DFT results

Compound  Space group  Case  Method  Remark  Result  lab value
Hf2O10STe  Pmc21, no. 26  -  DFT-LDA  doubtful  hole eff. mass (directional harmonic avg.) 1.993 m_e  -
In3NPAs  P3m1  (11-20) surface, 6.0 Å film  DFT (PBEsol)  -  valence band maximum below the vacuum level 5.0 eV  -
zinc-blende tin carbide  F-43m, no. 216  (110) face, H-passivated thin film, t = 7.1 Å  HSE06@PBE  -  valence band maximum below the vacuum level 5.0 eV  -
zinc-blende GaBi  F-43m  -  DFT (PBE)  doubtful: it includes the strain energy of another functional's geometry  E_form 0.0 eV per atom  -
Li2Zn  R3m, no. 160  -  PBE+D4  -  calculated band gap Eg 0.0 eV  -
C6Ta3VW2  P-6, no. 174  -  DFT (PBE)  -  calculated band gap Eg 0.0 eV  -
Sb2SeTe2  P1, no. 1  -  PBE+D3(BJ)  -  calculated occupied-unoccupied gap 0.117 eV  -
Mo2SSe3  P3m1  neutral Mo vacancy (next to 6 Se), under -1% of biaxial strain in the (0001) plane, 24-atom cell, from the pure elements  PBE+D3(BJ)  -  formation enthalpy 5.1 eV  -
PbMnCl2I2  P2/m  sheet, 1 layer  PBE+D3(BJ)  -  E_form -0.9 eV per atom  -
Al2AsInSb2  P3m1, no. 156  (11-20) face, 8.7 Å thick film  HSE06 hybrid DFT  -  valence band maximum below the vacuum level 5.3 eV  -
S4TeZn5  I-4m2, no. 119  -  DFT-LDA  -  cell volume per atom 20 Å^3/atom  -
As2GaIn  P3m1, no. 156  (11-20) face, 4.1 Å thick film  HSE06 hybrid DFT  -  EA 3.4 eV  -
MgCdF4  Cmmm  (100) surface, 10.4 Å film  PET-MAD-S 1.6 (machine-learned potential)  -  surface energy γ 0.7 J m⁻²  -
zinc-blende aluminum arsenide  F-43m, no. 216  -  PET-OMat-S+D3(BJ) (machine-learned potential)  -  cell volume per atom 23 Å^3/atom  volume = 22.67 Å³/atom (diffraction)
Cd3Hg2Se5  I-4m2  (100) surface, 4.3 Å film  DFT (PBEsol)  -  average nearest-neighbor distance 2.569 Å; extent of the slab's atomic coordinates along the surface normal 2.737 Å; min. internuclear distance 2.562 Å  -
AlN4Sc3  C2/m, no. 12  -  DFT (PBEsol)  -  cell volume per atom 11 Å^3/atom  -
W2CoPtP2  Pmn21  -  DFT (PBEsol)  doubtful: it includes the strain energy of another functional's geometry  E_form -0.3 eV per atom  -
potassium tetrafluoronickelate(II)  Fmmm, no. 69  -  DFT-LDA  -  largest atomic spin magnetic moment 1.510 μ_B  K2NiF4 (K2NiF4 type, I4/mmm): ordered moment = 2 μB (for Ni)
Fe3Mn  P-6m2, no. 187  -  DFT (PBEsol)  -  E_form 0.0 eV per atom  -
Al2InP3  Imm2, no. 44  (010) face, 11.9 Å thick film  HSE06 hybrid DFT  -  calculated minimum vertical band gap 2.451 eV  -
NbO5Ta  Cm, no. 8  (010) face, 3.9 Å thick film  DFT (PBE)  -  valence band maximum below the vacuum level 6.7 eV  -
O4Se2Ti3  C2, no. 5  neutral missing O atom (site 2 of 3), 27 atoms per supercell  HSEsol  -  calculated occupied-unoccupied gap 1.783 eV  -
MgCdTe2  R3m  (11-20) surface, 11.4 Å film  SCAN  -  valence band maximum below the vacuum level 5.8 eV  -
ilmenite TiFeO3  R-3  -  DFT (PBE)  -  density of states within about 0.4 eV of the Fermi energy 0.420 states/eV per atom; spin polarization near the Fermi level -99.81 %; largest atomic spin magnetic moment 3.576 μ_B  ordered moment = 4 μB (for Fe, approximate, neutron diffraction)